How well do first-principles methods describe TiS (P-6m2)?

Lattice constant a. Calculations give 3.222 Å with PBEsol, 3.266 Å with r²SCAN, 3.267 Å with PBE and 3.199 Å with LDA. In the lab it is 3.287 Å (powder).

Lattice constant c. Calculations give 3.164 Å with LDA, 3.212 Å with r²SCAN, 3.186 Å with PBEsol and 3.22 Å with PBE. Experiment gives 3.21 Å (powder).